DFT results

We ran r2SCAN+rVV10 on Nb2PTe2 (R-3m) and found that its volume is 23 Å³/atom.

We ran DFT (r2SCAN) on HfCo$_4$Ag (F$\bar{4}$3m) and found that its states at the Fermi level per eV per atom of its element (Hf 5d) is 0.65, its states at the Fermi level per eV per atom of its element (Co 3d) is 1.16 and its states at the Fermi level per eV per atom of its element (Ag 4d) is 0.079.

When Tl$_2$Cu$_2$NiF$_6$ (C2/m) is calculated with hybrid DFT (HSE06), the sizes of the largest moments within atomic spheres (Ni) is 1.75 μB.

We ran r2SCAN+rVV10 on Ag$_3$RuBr$_6$Cl$_2$ (C2/m) and found that its field gradient Vzz (Ru) is -9.03 ×10²¹ V/m², its field gradient's asymmetry (Ru) is 0.36, its quadrupole coupling size (Ru) is 100 MHz, its highest NQR line (Ru) is 29.4 MHz, its field gradient Vzz (Cl) is -13.8 ×10²¹ V/m² and its field gradient's asymmetry (Cl) is 0.60.

When MnHfSb2O8 (Cmmm) is calculated with r2SCAN+U, the elastic constant (C44) is 68.6 GPa, the elastic constant (C55) is 119 GPa and the elastic constant (C66) is 38.9 GPa.

When Sr3CaRh (Ima2) is calculated with DFT (r2SCAN), the wavelength (dip in reflectance) is 520 nm and the reflectance (dip in reflectance) is 46 %.

We ran DFT (r2SCAN) on Cs$_2$Tl$_3$NpO$_6$ (C2/m) and found that its electrons per atom (filled shells, Cs 5p) is 5.9, its band centre from the valence band top (filled shells, Cs 5p) is -7.54 eV, its electrons per atom (filled shells, Tl 6s) is 1.7, its band centre from the valence band top (filled shells, Tl 6s) is -3.64 eV, its electrons per atom (filled shells, Tl 6p) is 0.7 and its band centre from the valence band top (filled shells, Tl 6p) is -2.36 eV.

When La$_3$Ru$_2$Ga$_9$ (Immm) is calculated with DFT (r2SCAN), the states at the Fermi level is 0.25 per eV per atom.

We ran r2SCAN+U on VW3(PO4)6 (P1) and found that its net magnetic moment is 0.1 μB/atom.

We ran r2SCAN+rVV10 on BaSrOTe (P4/nmm) and found that its calculated least direct gap is 1.92 eV and its calculated band gap with spin-orbit coupling is 1.78 eV.

When Li$_2$RhH$_4$ (I4/mmm) is calculated with DFT (r2SCAN), the colour CIELAB (L*) is 76, the colour CIELAB (a*) is -9, the colour CIELAB (b*) is 0.00 and the colour CIELAB (C*) is 9.

When VO$_2$F (P1) is calculated with DFT (r2SCAN), the distance to the next valence band is 0.01 eV.

When Ti6CuZn5 (Cmmm) is calculated with DFT (r2SCAN), the largest spin moment within a sphere is 0.70 μB.

We ran DFT (r2SCAN) on Fr$_2$Hf(BO$_3$)$_2$ (R$\bar{3}$m) and found that its quadrupole coupling size (O) is 4.11 MHz and its highest NQR line (O) is 1.12 MHz.

We ran DFT (r2SCAN) on Ce$_3$CuGeS$_7$ (P6$_3$) and found that its field gradient Vzz (Cu) is 7.76 ×10²¹ V/m², its field gradient's asymmetry (Cu) is 0.00, its quadrupole coupling size (Cu) is 41.3 MHz, its highest NQR line (Cu) is 20.7 MHz, its field gradient Vzz (Ge) is -1.93 ×10²¹ V/m² and its field gradient's asymmetry (Ge) is 0.00.

When NiCo$_3$Cr$_8$S$_{16}$ (R3m) is calculated with DFT (r2SCAN), the formation energy is -0.9 eV/atom.

We ran r2SCAN+U on Ni$_2$MnF$_6$ (P$\bar{3}$1m) and found that its bulk over shear modulus is 2.64, its longitudinal sound speed is 5.84 km/s, its transverse sound speed is 2.93 km/s, its mean sound speed is 3.29 km/s, its Debye temperature is 432 K and its minimum lattice thermal conductivity is 1.3 W/(m K).

When FeHf8Te6 (Pmmn) is calculated with DFT (r2SCAN) (remark: metallic, and in good metals electrons carry most of the heat), the bulk over shear modulus is 1.64, the longitudinal sound speed is 3.46 km/s, the transverse sound speed is 2.00 km/s, the mean sound speed is 2.22 km/s, the Debye temperature is 226 K and the minimum lattice thermal conductivity is 0.49 W/(m K).

When ZrCoH3 (Cmcm) is calculated with DFT (r2SCAN), the bulk modulus is 149 GPa.

We ran r2SCAN+rVV10 on WMoTeS$_3$ (P3m1) and found that its states at the Fermi level per eV per atom of its element (W 5d) is 0.006, its states at the Fermi level per eV per atom of its element (Mo 4d) is 0.12, its states at the Fermi level per eV per atom of its element (Te 5s) is 0.00, its states at the Fermi level per eV per atom of its element (Te 5p) is 0.19 and its states at the Fermi level per eV per atom of its element (S 3p) is 0.004.

When SnWO$_4$ (Cmmm) is calculated with DFT (r2SCAN), the mean Bader charge (Sn) is 2.58 e, the mean Bader charge (W) is 2.43 e and the mean Bader charge (O) is -1.25 e.

We ran r2SCAN + spin-orbit coupling on CsLiSnAs$_2$ (C2/m) and found that its valence spin splitting is 0.00 meV, its valence spin splitting coefficient α is 0.00 eV Å, its conduction spin splitting is 0.00 meV and its conduction spin splitting coefficient α is 0.00 eV Å.

When Dy$_2$Mo$_3$Si$_4$ (P2$_1$/c) is calculated with DFT (r2SCAN), the interband ε2 (3 eV) is 16 and the interband ε2 (5 eV) is 10.

When DyRh2Ge2 (I4/mmm) is calculated with DFT (r2SCAN), the reflectance (450 nm) is 44 %, the reflectance (550 nm) is 50 %, the reflectance (633 nm) is 53 % and the reflectance (650 nm) is 54 %.

We ran hybrid DFT (HSE06) on rocksalt ZnO and found that its calculated least direct gap is 3.96 eV and its calculated band gap with spin-orbit coupling is 2.73 eV. In experiments on ZnO (P63mc), the band gap is 3.37 eV (powder, 10 K, photoluminescence). In experiments on ZnO (hexagonal), the band gap is 3.3 eV (4 K, direct).

When Ca2Au4InSi3 (P-4m2) is calculated with DFT (r2SCAN), the volume is 20 Å³/atom.

When BaAg$_6$O$_4$ (Pnna) is calculated with DFT (r2SCAN), the formation energy is -0.7 eV/atom.

We ran DFT (r2SCAN) on ScCo3Zn9 (C2/m) and found that its plasma frequency is 3.51 eV, its rms Fermi velocity is 3.89 ×10⁵ m/s, its resistivity times mean free path is 17.5 ×10⁻¹⁶ Ω m², its lowest plasma frequency is 2.99 eV, its highest plasma frequency is 3.79 eV and its resistivity times mean free path along best axis is 14.6 ×10⁻¹⁶ Ω m².

We ran r2SCAN+rVV10 on Ca$_2$AcSnN (P4/mmm) and found that its formation energy is -1.1 eV/atom.

We ran DFT (r2SCAN) on Mg8Ga2Al (Immm) and found that its resistivity times mean free path along worst axis is 15.6 ×10⁻¹⁶ Ω m².

We ran DFT (r2SCAN) on NaHgCdF$_6$ (Pc) and found that its nearest neighbours (Hg–F) is 2.07 Å, its nearest neighbours (Cd–F) is 2.19 Å and its nearest neighbours (Na–F) is 2.25 Å.

When Ra2YBiO6 (Fm-3m) is calculated with DFT (r2SCAN), the volume is 16 Å³/atom.